| Compound | Space group | System | Functional | Result | expt. |
|---|---|---|---|---|---|
| cubic perovskite PbMoO3 | Pm-3m, #221 | keeping the BaMoO3 lattice | PW91 | density of states within about 0.2 eV of the Fermi level 0.447 states/eV per atom | - |
| hcp aluminum | - | - | PBEsol | density of states within about 0.2 eV of the Fermi level 0.410 states/eV per atom; mean Fermi velocity 15.05 10⁵ m/s; shear modulus (Hill average) 22.74 GPa; Young's modulus (Hill average) 62.28 GPa; elastic constant C11 121.3 GPa; elastic constant C12 62.07 GPa | Al (Fm-3m): Young's modulus = 70 GPa (thin rod); Al (fcc, Fm-3m): shear modulus = 26 GPa |
| Na3WN3 | Cc | +1.5% biaxial strain in the (010) plane | PBE | lattice constant a 14.05 Å; lattice constant b 10.96 Å; lattice constant c 6.528 Å; density 4.380 g/cm³; mean distance to the nearest neighbour 2.109 Å; shortest distance from Na to its first shell of neighbours 2.367 Å | Na3WN3 (Cc): a = 13.81, b = 10.983, c = 6.395 Å (diffraction, on the paper's own axes) |
| MgSnO2 | P-6m2, #187 | keeping the MgZnO2 lattice | revPBE | calculated band gap 0.0 eV | - |
| RhCuAl4 | Cmmm, #65 | at 15 GPa | PBEsol | volume 15 Å³/atom | - |
| LiMnPO4 | P-42c | - | SevenNet-l3i5 (machine-learned potential) | energy relative to the I-4 order 4.183 meV/atom | - |
| zinc-blende scandium mononitride | - | - | r2SCAN+rVV10 | bulk modulus 151 GPa | ScN (Fm-3m): bulk modulus = 221 GPa (powder, synchrotron XRD in a diamond anvil cell to 53.9 GPa) |
| K2TaNbO6 | P4/mmm, #123 | - | r2SCAN | energy of formation -2.8 eV/atom | - |